Calculated properties

According to r²SCAN+rVV10, SrPo in Fm-3m has a modulus of rigidity (G) of 21 GPa and a modulus of elasticity of 51 GPa.
At the r²SCAN level, ScGa2 in Cmmm shows a modulus of rigidity (G) of 60 GPa and a modulus of elasticity of 145 GPa.
At the r²SCAN level, LiTi<sub>4</sub>N<sub>5</sub> (lithium titanium nitride) in I4/m, tetragonal shows a modulus of rigidity (G) of 200 GPa and a modulus of elasticity of 479 GPa.
At the r²SCAN level, AgAl<sub>16</sub>Ti<sub>7</sub>O<sub>40</sub> (silver aluminum titanium oxide) in Fmm2, orthorhombic shows a modulus of rigidity (G) of 101 GPa and a modulus of elasticity of 259 GPa.
According to r²SCAN, MnPt<sub>2</sub>Al<sub>4</sub> intermetallic in R-3m, rhombohedral has a modulus of rigidity (G) of 73 GPa and a modulus of elasticity of 189 GPa.
At the r²SCAN+rVV10 level, Tl2HgSnSe4 in I-42m shows a modulus of rigidity (G) of 15 GPa and a modulus of elasticity of 38 GPa.
According to r²SCAN, Pd<sub>3</sub>Tl<sub>2</sub>Se<sub>2</sub> (palladium thallium selenide) in R-3m, rhombohedral has a modulus of rigidity (G) of 18 GPa and a modulus of elasticity of 49 GPa.
At the r²SCAN+rVV10 level, Ag<sub>2</sub>TeBr<sub>6</sub> in R-3, rhombohedral shows a modulus of rigidity (G) of 8 GPa and a modulus of elasticity of 21 GPa.
According to r²SCAN, AgCu4Tm in F-43m has a modulus of rigidity (G) of 47 GPa and a modulus of elasticity of 125 GPa.
According to r²SCAN, MgPt<sub>3</sub>O<sub>6</sub> (magnesium platinum oxide) in Cmmm, orthorhombic has a modulus of rigidity (G) of 78 GPa and a modulus of elasticity of 209 GPa.
According to r²SCAN+rVV10, Cs<sub>2</sub>MgSnTe<sub>4</sub> (cesium magnesium tin telluride) in I-42m, tetragonal has a modulus of rigidity (G) of 11 GPa and a modulus of elasticity of 28 GPa.
At the r²SCAN+U level, MnTiO<sub>3</sub>-I shows a modulus of rigidity (G) of 69 GPa and a modulus of elasticity of 183 GPa.
According to r²SCAN, WO3 in R3c has a modulus of rigidity (G) of 28 GPa and a modulus of elasticity of 69 GPa.
According to r²SCAN, La<sub>4</sub>AsTe<sub>7</sub> in P-4m2, tetragonal has a modulus of rigidity (G) of 30 GPa and a modulus of elasticity of 77 GPa.
At the r²SCAN level, C11b NbSi<sub>2</sub> shows a modulus of rigidity (G) of 140 GPa and a modulus of elasticity of 334 GPa. Experimentally, NbSi2 (P6222) has a shear modulus of 153.2 GPa (single crystal, resonant ultrasound spectroscopy) and a Young's modulus of 362.8 GPa.
At the r²SCAN+U level, IrVO<sub>5</sub> (iridium vanadium oxide) in Pnma, orthorhombic shows a modulus of rigidity (G) of 50 GPa and a modulus of elasticity of 128 GPa.